Calculated properties

the V-Cr-Ni-Al compound VCrNiAl$_7$ (I4/mmm) was studied in r²SCAN, where its volume per atom equals 14.1 Å³ per atom.

Within GGA-PBE, beryllium phosphorus nitride (I$\bar{4}$2d) is found to have a crystal density of 3.47 g cm⁻³, a decomposition energy ΔE$_d$ (compound minus competing phases) of 127 meV atom⁻¹ and an E$_{coh}$ of 5.08 eV atom⁻¹.

Within GGA-PBE, the Cs-Tl-In compound Cs$_3$Tl$_2$In (C2/m) is found to have a computed minimum direct band gap of 0.34 eV.

Within r²SCAN+D4, SbOCl$_9$ (R3) is found to have a computed minimum direct band gap of 1.58 eV.

Ruddlesden–Popper Ti$_3$Sr$_4$O$_{10}$ was studied in GGA-PBE, where its net magnetic moment μ equals 0.00 μB/atom.

bismuthyl fluoride (R$\bar{3}$m) was studied in HSE, where its computed bandgap equals 4.23 eV. In the lab, BiOF (matlockite (PbFCl) type, P4/nmm) shows a band gap of 3.6 eV.

manganous fluoride (Pa$\bar{3}$) was studied in r²SCAN+U, where its maximum altermagnetic spin splitting equals 0.06 eV, its mean altermagnetic band splitting equals 0.011 eV and its E(lowest non-altermagnetic order) − E(lowest altermagnetic order) equals 0.1 meV per magnetic atom.

CuICl (Cm) was studied in r²SCAN+rVV10, where its crystal density equals 4.73 g cm⁻³, its decomposition energy ΔE$_d$ (compound minus competing phases) equals 32 meV atom⁻¹ and its E$_{coh}$ equals 2.75 eV atom⁻¹.

Li$_2$CrO$_3$ (lithium chromium oxide) (Fddd) was studied in HSE, where its computed bandgap equals 2.62 eV.

Within r²SCAN, stannite-type copper cobalt tin sulphide is found to have a shear modulus μ of 32 GPa and a modulus of elasticity in tension of 86 GPa. In experiments on Cu2CoSnS4 (I-42m), the Young's modulus is 58.9 GPa (polycrystal, 97% dense, from ultrasonic speeds of sound).

Within r²SCAN, LuCuO$_2$ (lutetium copper oxide) (R$\bar{3}$m) is found to have an E$_{form}$ of -2.57 eV atom⁻¹.

MgF$_2$·4H$_2$O (I4/m) was studied in r²SCAN+D3, where its E$_{form}$ equals -1.57 eV atom⁻¹.